Formula & Symmetry & System & Theory & Remark & Result & lab value \\
\hline
cubic Fe & Fm-3m, cubic & (111) surface plane, film thickness 15.7 Å & DFT-r2SCAN & doubtful & work function 5.22 eV & Fe (Im-3m): work function = 4.81 eV ((111) face) \\
trigonal NbTaCN & P3m1, trigonal & (11-20) surface plane, film thickness 7.5 Å & DFT-r2SCAN & - & mean nearest-neighbour (NN) spacing 2.095 Å; slab thickness d between the centres of the outermost atoms 5.981 Å; minimum atomic pair distance r$_{min}$ 1.994 Å & - \\
MgCd2ZnO4 & P3m1 & Li substituting for Cd (site 1 of 2), 1 in 8 & DFT-HSE06 & doubtful: differences from other cells or methods may come from unequal k-meshes, smearings or other settings & cell spin magnetic moment 0.000 Bohr magnetons; maximum local spin moment 0.109 Bohr magnetons & - \\
Mg4SnSiGe2O12 & P1 & - & DFT-PBEsol & - & electron effective mass 0.28 m₀ & - \\
HfSeTe & - & As at the Te position ($\mathrm{As_{Te}}$) in a sheet, As doping level: 8.33% & DFT-PBEsol & - & work function 4.98 eV & - \\
rhombohedral Al$_{2}$YLaO$_{6}$ & R32, rhombohedral & Si at the Al position ($\mathrm{Si_{Al}}$), 1/8 substitution & DFT (LDA) & doubtful & cell spin magnetic moment 0.000 Bohr magnetons; maximum local spin moment 0.000 Bohr magnetons & - \\
monoclinic TiGe$_{2}$O$_{6}$ & C2, monoclinic & - & DFT-PBEsol & - & unit cell dimension a 9.522 Å; length of lattice vector b 4.987 Å; c-axis length 5.778 Å; crystal density 3.500 g/cm³; mean nearest-neighbour (NN) spacing 1.754 Å; lattice angle β of the conventional cell 91.48 degrees & - \\
monoclinic SnGeSi$_{2}$O$_{8}$ & C2, monoclinic & - & DFT-PBE & - & reciprocal of the direction-averaged inverse hole effective mass 3.716 m₀; G$_{VRH}$ 22.82 GPa; E$_{VRH}$ 46.65 GPa; maximum zone-centre phonon frequency ω$_{max}$ of the modelled cell 1056 cm-1; energy of mixing ΔE$_{mix}$ (reference states: GeSiO$_{4}$ and SnSiO$_{4}$, both in space group C2221) 1.386 meV atom⁻¹; ν$_{H}$ 0.022 & - \\